Calculated properties

Formula, Space group, Case, experiment, Theory, Remark, Result
monoclinic Cd₂ZnTe₃, "Cm, monoclinic", -, -, PET-MAD-S 1.6 (machine-learned potential), -, bulk modulus 40 GPa
SnSi2O6, C2, -, -, DFT-PBE, -, electron effective mass 0.59 electron masses
orthorhombic ZrTiSi₂, "Pmn2₁, orthorhombic", (001)-plane biaxial strain: -0.5%, -, MACE-MPA-0 (machine-learned potential), -, volume 16.1 Å³ per atom
monoclinic GaIn₃O₆, "Pm, monoclinic", +1% strain applied along the [100] axis, -, DFT-PBEsol, -, electron effective mass 0.15 electron masses
SnMoS2Se2, P3m1, -, -, MACE-MPA-0 (machine-learned potential), doubtful: it includes the strain energy of another functional's geometry, formation energy -0.31 eV per atom
Mn2AlSb, P21, "+2% uniaxial strain along [001], other dimensions held", -, DFT-PBE, -, theoretical band gap 0.00 eV
α-NaS, -, (0001)-plane biaxial strain: +2.4%, unstrained NaS (R-3m): volume 26.23 Å³/atom (diffraction), DFT-PBE, -, volume 23.8 Å³ per atom
rhombohedral Li₂TaNbO₆, "R3, rhombohedral", -, -, DFT-PBE, doubtful, electron effective mass 1.48 electron masses
tetragonal Ba₂SnZrO₆, "P4/mmm, tetragonal", -, -, DFT-PBE, doubtful, hole mass (harmonic mean over directions) 1.152 m_e
bct Sn, "I4/mmm, tetragonal", -, volume 29.51 Å³/atom (diffraction), LDA+SOC, -, volume 25.6 Å³ per atom
orthorhombic Mn₂CoNi, "Pmmm, orthorhombic", -, -, PET-OMat-S (machine-learned potential), not the ground state, lowest optical phonon at the zone centre (negative if imaginary) 176.2 cm⁻¹
orthorhombic WMo, "Cmmm, orthorhombic", +0.5% strain applied along the [001] axis, -, DFT (LDA), -, density of states within about 0.2 eV of the Fermi level 0.539 states/eV per atom; mean Fermi velocity 8.022 10⁵ m/s
orthorhombic TiW, "Cmmm, orthorhombic", -, -, DFT-PBE, -, density 11.90 g/cm³; mean distance to the nearest neighbour 2.748 Å; lattice constant a 3.174 Å; lattice constant b 4.542 Å; lattice constant c 4.487 Å; mean distance from the W site to its 14 nearest neighbours 2.942 Å
TiSi2O6, C2, -3.6% uniaxial strain along [010], -, DFT-PBE, -, volume 14.8 Å³ per atom
hexagonal LiCaSn, "P6̄m2, hexagonal", -, -, r²SCAN+SOC, -, volume 25.0 Å³ per atom
CoPtCuNi, P4mm, -, -, EAM (force field), without LO-TO splitting, highest zone-center phonon 282 cm⁻¹
trigonal SnCd₅O₆, "P31m, trigonal", -, -, PBEsol+D3(BJ), doubtful: it includes the strain energy of another functional's geometry, formation energy -1.05 eV per atom
rhombohedral Y₂OSeTe, "R3m, rhombohedral", -, -, PBE+D3(BJ), -, hole mass (harmonic mean over directions) 0.294 m_e
tetragonal Y₂ScInN₄, "I4/mmm, tetragonal", (110)-plane biaxial strain: -2%, -, PBE0, -, theoretical smallest direct gap 2.264 eV
TlI-type AgCl, Cmcm, -, "AgCl (Fm-3m): smallest direct gap 5.15 eV (single crystal, direct transition at zone centre)", HSE06@PBE, -, theoretical smallest direct gap 3.443 eV
triclinic KHg, "P1̄, triclinic", -, -, DFT-PBEsol, -, longest distance from K to its first shell of neighbours 4.283 Å
cubic RuGe, "Pm3̄m, cubic", -, "RuGe (B20 cubic, P213): band gap 0.15 eV (ceramic, electrical resistivity)", DFT-PBEsol, -, theoretical band gap 0.00 eV
Ni7AuIn4, P-6m2, at 16 GPa, -, MACE-MPA-0 (machine-learned potential), -, volume 13.5 Å³ per atom
SnSSe, -, sheet, -, HSEsol, -, theoretical smallest direct gap 1.664 eV
Li2AuSn, F-43m, at 4.5 GPa, -, optB88-vdW, -, density of states within about 0.2 eV of the Fermi level 0.246 states/eV per atom; mean Fermi velocity 10.74 10⁵ m/s
cubic CuCr₄VS₈, "F4̄3m, cubic", -, -, DFT-PBE, not the ground state, lattice constant a 9.962 Å; density 3.889 g/cm³; mean distance to the nearest neighbour 2.326 Å; shortest distance from Cr to its first shell of neighbours 2.373 Å; longest distance from Cr to its first shell of neighbours 2.442 Å
monoclinic MnCoAs₄, "P2/m, monoclinic", (001)-plane biaxial strain: +1%, -, DFT-PBEsol, -, magnetic moment 0.14 μB per atom
GeSe, -, "sheet, +2.4% uniaxial strain along a shortest lattice vector", -, DFT (LDA), -, ionization energy 4.78 eV
rhombohedral GeZnTe₂, "R3̄m, rhombohedral", -, -, DFT-PBE, -, density of states within about 0.2 eV of the Fermi level 0.307 states/eV per atom; mean Fermi velocity 6.923 10⁵ m/s
rhombohedral InB₃N₂As₂, "R3m, rhombohedral", at a pressure of 8 GPa, -, DFT-r2SCAN, -, volume 11.8 Å³ per atom
trigonal PtS₂, "P3̄m1, trigonal", -, -, GFN1-xTB (tight binding), -, lowest optical phonon at the zone centre (negative if imaginary) -242.7 cm⁻¹
cubic NiTe₂, "Pa3̄, cubic", -, NiTe2 (P-3m1): formation enthalpy -21 kcal/mol (298 K), PBE+D3(BJ), -, formation energy -0.24 eV per atom